Computed values

## Sc2Ni3Ru in R-3m, no. 166
r2SCAN results
dNN(Ni–Ni): 2.42 Å
dNN(Ni–Ru): 2.51 Å
dNN(Sc–Ru): 2.85 Å

## CeCo4B in P6/mmm
r2SCAN results
atomic volume: 12.4 Å3/atom
experiment: volume 12.53 Å³/atom (diffraction)

## Zn2AsBr in I-42d, no. 122
HSE06 results
calculated Eg^dir: 2.30 eV
calculated Eg (with SOC): 2.18 eV

## AgScSbS4 in Imma, no. 74
r2SCAN results
worst-axis resistivity scaling figure of merit ρ0 × λ: 49.7 ×10⁻¹⁶ Ω m²

## Rb3PaSe8 in I-42m, no. 121
r2SCAN+rVV10 shifted to the HSE06 gap results
refractive index extrapolated to infinite wavelength: 2.34
electronic dielectric constant: 5.46
n at 589 nm: 2.66
long-wavelength birefringence: 0.354
birefringence at 589 nm: 0.400
threshold energy for direct absorption of 1 per micrometer: 2.28 eV

## Th3WN6 in Cmc21, no. 36
r2SCAN results
principal component of the electric field gradient at the tungsten site: -32.0 ×10²¹ V/m²
EFG asymmetry parameter η at the W site: 0.20

## Sr3P2 (strontium phosphide) in Ia-3, no. 206
r2SCAN+rVV10 results
bulk modulus B: 36 GPa

## KLi2BiCl6 in R-3, no. 148
r2SCAN+rVV10 results
principal component of the electric field gradient at the potassium site: -1.48 ×10²¹ V/m²
EFG asymmetry parameter η at the K site: 0.00
K quadrupolar coupling constant CQ (absolute value): 2.16 MHz
maximum potassium nuclear quadrupole resonance (NQR) frequency: 1.08 MHz
principal component of the electric field gradient at the lithium site: 0.00 ×10²¹ V/m²
principal component of the electric field gradient at the bismuth site: 3.88 ×10²¹ V/m²

## LiTaMo2O6 in R3
r2SCAN+U shifted to the HSE06 gap results
refractive index extrapolated to infinite wavelength: 2.26
electronic dielectric constant: 5.09
n at 589 nm: 2.39
long-wavelength birefringence: 0.036
birefringence at 589 nm: 0.042
reciprocal dispersive power: 9.3

## BaSn2As2 in R-3m
r2SCAN+rVV10 results
barium 5p occupation number per atom: 6.0
normalized first moment of the occupied Ba 5p projected density of states about EF: -14.26 eV
tin 5s occupation number per atom: 1.6
normalized first moment of the occupied Sn 5s projected density of states about EF: -7.00 eV
tin 5p occupation number per atom: 2.2
arsenic 4s occupation number per atom: 1.7

## ScAgAuAl in F-43m, no. 216
r2SCAN results
DOS(EF): 0.37 per eV per atom

## FeNi6Cu in P-6m2, no. 187
r2SCAN results
atomic volume: 10.8 Å3/atom

## CaCuSn4 in Cmcm, no. 63
r2SCAN results
400–700 nm absorption cross section per volume of a sphere in water in the small-particle limit: 12 μm²/μm³
700–1350 nm absorption cross section per volume of a sphere in water in the small-particle limit: 3.0 μm²/μm³

## C22H16N6O10Zn in P-1, no. 2
r2SCAN+rVV10 results
ΔE_hull: 372 meV atom⁻¹
atomisation energy per atom: 5.07 eV atom⁻¹
ρ_calc: 1.81 g/cc

## Yb4O4Se3 in C2/m, no. 12
r2SCAN results
heat of formation: -2.73 eV atom⁻¹

## KHgZnF6 in P-31c, no. 163
r2SCAN results
average Bader charge of K: 0.92 e
average Bader charge of Hg: 1.52 e
average Bader charge of Zn: 1.57 e
average Bader charge of F: -0.67 e

## Ca2AuGa in P21/m
r2SCAN results
D(EF) with spin-orbit interaction: 0.74 per eV per atom

## AgBi5S8 in F-43m, no. 216
r2SCAN with spin–orbit coupling results
magnitude of the valence-band spin splitting: 7 meV
spin-orbit-induced spin splitting in the conduction band: 0.00 meV

## Eu2ZnO2BrCl in I4mm, no. 107
r2SCAN results
O magnetic moment: -0.04 Bohr magnetons

## Cs6SrCl8 in R-3, no. 148
r2SCAN with spin–orbit coupling results
magnitude of the valence-band spin splitting: 0.00 meV
valence-band linear Rashba/Dresselhaus spin-splitting coefficient: 0.00 eV Å
spin-orbit-induced spin splitting in the conduction band: 0.00 meV
spin-splitting parameter α of the conduction band: 0.00 eV Å

## Cs3Pu2HfTe6 in C2/m, no. 12
r2SCAN+rVV10 results
mean Bader atomic volume of cesium: 40.0 Å^3
mean Bader atomic volume of plutonium: 24.4 Å^3
mean Bader atomic volume of hafnium: 15.8 Å^3
mean Bader atomic volume of tellurium: 47.1 Å^3

## Ba2PtGe in Amm2, no. 38
r2SCAN results
average Bader charge of Ba: 1.17 e
average Bader charge of Pt: -1.48 e
average Bader charge of Ge: -0.87 e

## ErAu3 in Pmmn, no. 59
r2SCAN results
400–700 nm absorption cross section per volume of a sphere in water in the small-particle limit: 25 μm²/μm³
700–1350 nm absorption cross section per volume of a sphere in water in the small-particle limit: 4.8 μm²/μm³

## Dy3Si3O10F in P21/c, no. 14
HSE06 results
remark: 4f levels left out
calculated Eg^dir: 7.01 eV